DFT results

MgF2 [Imma], started as C2/m
functional: DFT-PBE
computed smallest valence-to-conduction band gap at the same k-point: 6.479 eV
experiment: MgF2 (P42/mnm): band gap = 12.0 eV

AlIn2GaO6 [R3]
functional: HSE06@PBE
computed smallest valence-to-conduction band gap at the same k-point: 3.656 eV

Li2TaNbS6 [R3]
functional: PBEsol0
computed smallest valence-to-conduction band gap at the same k-point: 2.158 eV

Hf5S6Se4 [P-3m1], P-3m1 order with 40% unlike pairs
functional: HSE06@PBE
computed smallest valence-to-conduction band gap at the same k-point: 2.288 eV

Al<sub>2</sub>B<sub>2</sub>N<sub>3</sub>As [Pmm2]
functional: HSE06@PBE
computed smallest valence-to-conduction band gap at the same k-point: 2.039 eV

LaNbO4 [P-4m2], on the lattice of YNbO4
functional: DFT-PBE
computed smallest valence-to-conduction band gap at the same k-point: 1.356 eV
experiment: LaNbO4 (C2/c): optical gap = 4.35 eV (from a fit that allows for excitons, at an unstated temperature, by diffuse reflectance, on a powder)

ordered InCl<sub>0.5</sub>I<sub>0.5</sub> [Amm2], +1.5% [010] uniaxial strain, lateral dimensions fixed
functional: DFT (LDA)
computed smallest valence-to-conduction band gap at the same k-point: 0.959 eV

MgO<sub>2</sub> (magnesium dioxide) [Pa-3], +1% isotropic strain within the (110) plane
functional: HSE06@PBE
computed smallest valence-to-conduction band gap at the same k-point: 6.615 eV
experiment: MgO2 (Pa-3): optical gap = 4.41 eV (nanostructure, UV-Vis absorption)

trigonal YLuAl2O6 [P-3m1, trigonal]
functional: r2SCANh
computed smallest valence-to-conduction band gap at the same k-point: 5.362 eV

ordered W<sub>0.5</sub>Mo<sub>0.5</sub>Se<sub>0.25</sub>S<sub>1.75</sub> [Cm]
functional: GFN1-xTB (tight binding)
computed smallest valence-to-conduction band gap at the same k-point: 0.941 eV

tetragonal strontium hafnium oxide [I4/mcm], -0.75% isotropic strain within the (001) plane
functional: HSEsol
computed smallest valence-to-conduction band gap at the same k-point: 5.706 eV
experiment: SrHfO3 (Pnma): band gap = 6.1 eV (film, spectroscopic ellipsometry)

CuBiNH [R3m]
functional: LAK
computed smallest valence-to-conduction band gap at the same k-point: 0.514 eV

ordered RuGe<sub>0.25</sub>Si<sub>0.75</sub> [R3]
functional: DFT-PBE
computed smallest valence-to-conduction band gap at the same k-point: 0.290 eV

geikielite (magnesium metatitanate) [R-3], +2% isotropic strain within the (0001) plane
functional: PBE0
computed smallest valence-to-conduction band gap at the same k-point: 5.824 eV
experiment: unstrained MgTiO3 (geikielite, R-3): band gap = 3.7 eV

TlYS2 [R-3m]
functional: GLLB-SC
computed smallest valence-to-conduction band gap at the same k-point: 3.927 eV

K2S2O4ClF [Pm], -3% uniaxial strain along [100], other dimensions held
functional: DFT (LDA)
computed smallest valence-to-conduction band gap at the same k-point: 1.640 eV

NaLaHf<sub>2</sub>O<sub>6</sub> [P4/mmm]
functional: r2SCAN0
computed smallest valence-to-conduction band gap at the same k-point: 6.513 eV

ordered Si<sub>0.5</sub>Ge<sub>0.5</sub> [P3m1], +3.6% (0001) biaxial strain, out-of-plane dimension fixed
functional: WC
remark: doubtful: the gap is so narrow that the bands may be crossed or inverted
computed smallest valence-to-conduction band gap at the same k-point: 0.082 eV

β-quartz silicon dioxide
functional: DFT-r2SCAN
computed smallest valence-to-conduction band gap at the same k-point: 6.224 eV
experiment: SiO2 (P42/mnm): optical gap = 8.75 eV (single crystal, 290 K, optical absorption threshold)

hexagonal boron nitride, uniaxial strain ε = -1% along [11-20]
functional: GFN1-xTB (tight binding)
computed smallest valence-to-conduction band gap at the same k-point: 3.378 eV
experiment: BN (hexagonal (layered), P63/mmc): smallest direct gap = 6.42 eV (film, 300 K, photocurrent excitation spectroscopy)

LaBi<sub>2</sub>ScO<sub>6</sub> [R3]
functional: DFT (LDA)
computed smallest valence-to-conduction band gap at the same k-point: 3.023 eV

YbSe [Fm-3m], on the lattice of YbS
functional: r2SCAN0
computed smallest valence-to-conduction band gap at the same k-point: 1.654 eV

Mg<sub>2</sub>CdCaSe<sub>4</sub> [Cm], +3% isotropic strain within the (001) plane
functional: DFT-PBEsol
computed smallest valence-to-conduction band gap at the same k-point: 1.709 eV

K<sub>2</sub>Ge<sub>2</sub>Se<sub>5</sub> [P2<sub>1</sub>/m]
functional: PBE0
computed smallest valence-to-conduction band gap at the same k-point: 3.572 eV